compound	symmetry	functional	remark	result	observed
MgPd2Al2	P-3m1	r²SCAN	-	number of electrons in occupied 4d states per Pd atom 9.4; barycentre of the filled part of the Pd 4d band referenced to the Fermi energy -3.70 eV; number of electrons in occupied 3p states per Al atom 2.3; barycentre of the filled part of the Al 3p band referenced to the Fermi energy -3.04 eV	-
orthorhombic ReNbSi	Ima2	r²SCAN	-	interband part of Im ε(ω) at a photon energy of 0.5 eV 62; interband part of Im ε(ω) at a photon energy of 0.75 eV 42; interband part of Im ε(ω) at a photon energy of 1 eV 26; interband part of Im ε(ω) at a photon energy of 1.25 eV 24; interband part of Im ε(ω) at a photon energy of 1.5 eV 26; interband part of Im ε(ω) at a photon energy of 2 eV 30	-
monoclinic Y6PN2S3	C2/m	r²SCAN	-	reflectance at a wavelength of 450 nm 16 %; reflectance at a wavelength of 550 nm 11 %; reflectance at a wavelength of 633 nm 37 %; reflectance at a wavelength of 650 nm 42 %	-
monoclinic ZnPt6Ba2Ge	C2/m	r²SCAN	metallic, and in good metals electrons carry most of the heat	B/G 2.80; longitudinal sound velocity v_L 3.48 km s⁻¹; shear sound velocity 1.71 km s⁻¹; mean sound speed 1.92 km s⁻¹; Debye temp. 204 K; minimal lattice thermal conductivity (k_min) 0.49 W/m·K	-
hexagonal Sn3ZnCa2	P63/mmc	r²SCAN	-	interband part of Im ε(ω) at a photon energy of 0.5 eV 1.4; interband part of Im ε(ω) at a photon energy of 0.75 eV 2.6; interband part of Im ε(ω) at a photon energy of 1 eV 5.7; interband part of Im ε(ω) at a photon energy of 1.25 eV 10; interband part of Im ε(ω) at a photon energy of 1.5 eV 19; interband part of Im ε(ω) at a photon energy of 2 eV 34	-
orthorhombic AlHf2Si	Amm2	r²SCAN	-	ΔE_f -0.7 eV atom⁻¹	-
tetragonal Ru2TiSc	P4/mmm	r²SCAN	-	volume-normalized absorption cross section of a small nanosphere in water (400–700 nm) 8.5 μm²/μm³; volume-normalized absorption cross section of a small nanosphere in water (700–1350 nm) 6.5 μm²/μm³	-
tetragonal BiCu4Sr2As3	P-4m2	r²SCAN	-	closest Cu–As contact distance 2.38 Å; closest Cu–Bi contact distance 2.68 Å; closest Sr–Cu contact distance 3.24 Å	-
tetragonal Al5AgNi4	P4/mmm	r²SCAN	-	V/N 13 Å³/atom	-
monoclinic C9H21AuBr5P	Cc	r²SCAN+rVV10 shifted to the HSE06 gap	-	computed excess of the optical onset over the energy gap 0.02 eV; optical absorption edge at 10 μm⁻¹ (direct transitions only) 3.29 eV; absorption coefficient at 589 nm from direct transitions 0.00 per μm; theoretical maximum power conversion efficiency of a 0.5 μm thick solar cell from direct absorption 7.7 %	-
monoclinic C8H16Br2CuN8O2	P21/c	r²SCAN+rVV10	-	mean Cu Bader volume 11.2 Å^3; mean C Bader volume 8.1 Å^3; mean O Bader volume 14.9 Å^3; mean N Bader volume 11.1 Å^3; mean H Bader volume 6.5 Å^3; mean Br Bader volume 37.6 Å^3	-
delta-ZnAu2(CN)4	C2/c	r²SCAN	-	second-order elastic constant C44 17.8 GPa; second-order elastic constant C55 9.9 GPa; second-order elastic constant C66 2.6 GPa; second-order elastic constant C15 -6.8 GPa; second-order elastic constant C25 2.0 GPa; second-order elastic constant C35 -6.0 GPa	-
rhombohedral UCs6S6	R-3	r²SCAN+rVV10	-	energy spacing of the two uppermost valence bands 0.00 eV	-
monoclinic La6P3TeSe2	C2/m	r²SCAN+rVV10	-	ε′(633 nm) 5.1; imaginary dielectric function ε_2(633 nm) 1.1	-
orthorhombic Pt2PdRb2S4	Fmmm	r²SCAN+rVV10 shifted to the HSE06 gap	-	refractive index for 589 nm light polarised parallel to the a-axis 2.74; refractive index n_b at 589 nm 2.91; c-axis refractive index at 589 nm 2.76	-
C4H26B14N4O26	P-1	r²SCAN + SOC	-	VB spin splitting 0.00 meV; valence-band spin-splitting constant 0.00 eV Å; spin splitting of the conduction band 0.00 meV; CB spin-splitting coefficient α 0.00 eV Å	-
hexagonal GaZnBa	P-6m2	r²SCAN	-	unscreened intraband plasma energy 4.29 eV; minimum unscreened plasma energy over polarizations 2.01 eV; lowest volume plasmon energy E_p 9.62 eV; plasmonic figure of merit −ε′/ε″ at 633 nm 0.74; solar-weighted absorptance of an optically thick sample 43 %; luminous transmittance of a 10 nm thick film 50 %	-
tetragonal MnCuAs	P4/nmm	r²SCAN	-	number of electrons in occupied 4p states per As atom 4.4; barycentre of the filled part of the As 4p band referenced to the Fermi energy -4.68 eV	-
orthorhombic Zn2Eu	Imma	r²SCAN	-	second-order elastic constant C11 101 GPa; second-order elastic constant C12 20.9 GPa; second-order elastic constant C13 35.4 GPa; second-order elastic constant C22 80.9 GPa; second-order elastic constant C23 36.1 GPa; second-order elastic constant C33 62.1 GPa	-
monoclinic ordered Ba3RhI0.5Br1.5	C2/m	r²SCAN+rVV10	-	zz component of the Rh electric-field-gradient tensor in its principal axis system 7.43 ×10²¹ V/m²; EFG asymmetry parameter η at the Rh site 0.50; zz component of the I electric-field-gradient tensor in its principal axis system 4.96 ×10²¹ V/m²; EFG asymmetry parameter η at the I site 0.26; magnitude of the I quadrupole coupling constant 82.6 MHz; max. NQR freq. (I) 24.4 MHz	-
orthorhombic AgPt3Sr4	Pmm2	r²SCAN	-	plasma energy ħω_p 3.34 eV; r.m.s. Fermi speed 6.53 ×10⁵ m/s; ρ_0 × λ 30.0 ×10⁻¹⁶ Ω m²; minimum unscreened plasma frequency 2.60 eV; ħω_p (max) 3.93 eV; product of bulk resistivity and mean free path (ρ_0λ) along the optimal axis 23.2 ×10⁻¹⁶ Ω m²	-
CrSBr	Pmmn	r²SCAN+rVV10	-	total magnetic moment per atom 1.0 μB/atom	saturation moment per atom 0.9167 μB (orthorhombic layered van der Waals, single crystal, in a saturating field, magnetization)
ScHf2Co2	P4/mbm	r²SCAN	-	ΔE_f -0.2 eV atom⁻¹	-
triclinic Cr2Sr3O8	P1	r²SCAN+U	-	computed change in the smallest direct energy gap per unit volumetric strain 0.27 eV; relative change in magnetic moment per unit volumetric strain, (dM/M)/(dV/V) 0.17; bulk modulus (K) 84.9 GPa	-